Simulation summary

orthorhombic ordered Mg<sub>0.5</sub>Zn<sub>0.5</sub>O (Pmmn, No. 59), at 4 GPa / PET-OMat-S (machine-learned potential) / mean lattice thermal conductivity at 300 K: 10.86 W/(m K) / mean lattice thermal conductivity at 300 K with a single isotope of each element: 11.03 W/(m K)
fluorite cadmium fluoride / GGA-PBEsol (remark: doubtful: two programs disagree under PBEsol) / mean lattice thermal conductivity at 300 K: 3.748 W/(m K) / mean lattice thermal conductivity at 300 K with a single isotope of each element: 3.756 W/(m K) [experimental value: thermal conductivity = 4.3 W/(m K) (300 K)]
B1 barium selenide / r²SCAN / mean lattice thermal conductivity at 300 K: 8.686 W/(m K) / mean lattice thermal conductivity at 300 K with a single isotope of each element: 8.937 W/(m K)
tetragonal SnSi<sub>5</sub> (I-4m2, No. 119), at 3 GPa / PET-OMAD-S (machine-learned potential) / mean lattice thermal conductivity at 300 K: 26.40 W/(m K) / lattice thermal conductivity across the c axis at 300 K: 31.13 W/(m K) / mean lattice thermal conductivity at 300 K with a single isotope of each element: 28.06 W/(m K)